Within an optimally tuned hybrid (PBE-based), rhombohedral Ba2BiTaO6 is found to have a SR exact-exchange weight from optimal tuning of 21.9 % and a Wannier function spread (tuning orbital) of 1.40 Å². Lu3MnPd4 (space group Im-3m) was studied in r2SCAN, where its theoretical electronic band gap equals 0.00 eV. Within r2SCAN, Ca4 Li3 N4 Rh1 (space group Cmmm, orthorhombic) is found to have a ρ(300 K) for 8 nm × 8 nm wire from r2SCAN of 5.4 uOhm cm. Within PBEsol with the coupling to phonons, Ag1 Cu4 Zr1 (space group F-43m, cubic) is found to have an electronic heat capacity coefficient γ_el of 14.33 mJ/(mol K²). Within r2SCAN, anti-NiAs-type niobium nitride is found to have an e-ph-limited resistivity at 300 K, minimised over current direction of 15.24 uOhm cm, a ρ_max/ρ_min over crystal directions of 1.28, a phonon-limited resistivity at 77 K from the Ziman formula (r2SCAN) of 1.25 uOhm cm, a temperature coefficient of resistivity (TCR) due to electron-phonon scattering at 300 K, calculated with r2SCAN of 0.46 % per K, a r2SCAN Drude scattering time τ at 300 K of 28.6 fs and a r2SCAN plasma frequency of 3.10 eV. As measured, NbN (Fm-3m) has a plasma energy of 7.17 eV (film, 295 K, Drude-Lorentz fit to published optical spectra). Se3 Sr1 Te3 Y2 (space group Pmmn, orthorhombic) was studied in r²SCAN+rVV10, for the best-conducting or the mean polarisation (remark: above a zero of ε1 at 2.38 eV that is too damped to count), where its energy of the lowest-lying plasmon mode for the most conducting or the mean polarization equals 16.46 eV. Within r2SCAN, ThOsGe2 (space group Cmcm) is found to have a formation energy per atom of -0.53 eV per atom. Within r2SCAN, As1 H1 Si1 (space group P2_1/m, monoclinic) is found to have an effective mass of electrons of 0.34 m0. Within r²SCAN+rVV10, K1 Li4 Sb4 (space group Immm, orthorhombic) is found to have a formation energy per atom of -0.48 eV per atom. Cl12 Sr1 Ta2 (space group I-42d, tetragonal) was studied in r²SCAN+rVV10, where its theoretical electronic band gap equals 3.15 eV. Within r2SCAN, L12 TiPt3 (space group Pm-3m) is found to have an intrinsic resistivity at 300 K of 14.5 uOhm cm. As7 Re3 (space group Im-3m, cubic) was studied in r2SCAN, where its magnetic moment equals 0.00 Bohr magnetons per atom. Within HSE06, BaZrN2 (space group P4/nmm) is found to have a theoretical smallest valence-to-conduction band separation at the same k-point of 2.07 eV. Measurements on BaZrN2 (P4/nmm) find a smallest direct gap of 1.99 eV (298 K, diffuse reflectance). cobalt oxyhydroxide (space group R3m, rhombohedral) was studied in r²SCAN+rVV10, where its magnetic moment equals 0.00 Bohr magnetons per atom. Within r²SCAN+rVV10, As1 Ba3 K3 P2 (space group Imm2, orthorhombic) is found to have a minimum optical phonon frequency at q = 0 of 62 cm-1, a maximum zone-center phonon frequency with LO-TO splitting of 228 cm-1 and an average polar-mode frequency ⟨ω⟩ of 152 cm-1. Within HSE06, lithium boron nitride (space group P4_2/mnm, tetragonal) is found to have a cell volume per atom of 9.2 Å^3/atom. Experimentally, Li3BN2 (P42/mnm) has a volume of 9.45 Å³/atom (diffraction). Within r²SCAN+rVV10, Al1 Ga1 Hf1 S5 (space group P-3m1, trigonal) is found to have an effective mass of electrons of 0.54 m0. Within r2SCAN, Th5P6 (space group C2/m) is found to have a formation energy per atom of -1.51 eV per atom. Ag2 Sr2 Te1 (space group P-3m1, trigonal) was studied in r²SCAN+rVV10, where its crystal density equals 5.64 g/cc, its energy relative to competing phases equals 34 meV/atom, its energy of cohesion equals 3.49 eV per atom and its electronic density of states at the Fermi level N(E_F) equals 0.25 per eV per atom. Within Boltzmann equation in PET-OMAD, on a structure that the potential relaxed and DFT didn't, Ba2 Br2 C1 N2 (space group C2/m, monoclinic) (temperature: 300) is found to have a coherence fraction κ_C/κ_L at 300 K (MLIP, BTE) of 6 %, a relative weight of the four-phonon channel in the scattering of phonons that carry heat, from MLIP-based Boltzmann transport at 300 K of 17 % and a thermal-conductivity-weighted median phonon mean free path at 300 K from the BTE with a machine-learning interatomic potential of 15.4 nm. Within r2SCAN, Ba1 H1 K3 Te2 (space group I4mm, tetragonal) is found to have a theoretical electronic band gap of 2.29 eV. Within r2SCAN, Ca1 Cu1 Si1 (space group P6_3/mmc, hexagonal) is found to have a width of the transparency window above the lowest plasmon of 0.00 eV, a hyperbolic bandwidth of 0.25 eV, a CIELAB chroma C*_ab of 5, a CIE 1976 lightness (L*) of 85, a color coordinate a* of -5 and a CIELAB yellow-blue coordinate b* of 1. Li2 Ni3 Si1 (space group P-3m1, trigonal) was studied in PBE, where its magnetic moment equals 0.00 Bohr magnetons per atom. Within PBEsol, F6 Mg2 Na1 Rb1 (space group I4mm, tetragonal) is found to have a theoretical smallest valence-to-conduction band separation at the same k-point of 6.39 eV.